Simulation summary

When zircon-type LuVO4 [I41/amd] is calculated with DD-r2SCANH with spin-orbit coupling, the computed band gap is 5.46 eV. Experiment gives LuVO4 (I41/amd) an optical gap of 3.76 eV (at an unstated temperature, by optical absorption, on a single crystal).
We ran DFT-HSE06 on monoclinic Cs1 K1 O4 Sc2 [Pm] and found that its computed band gap is 4.62 eV.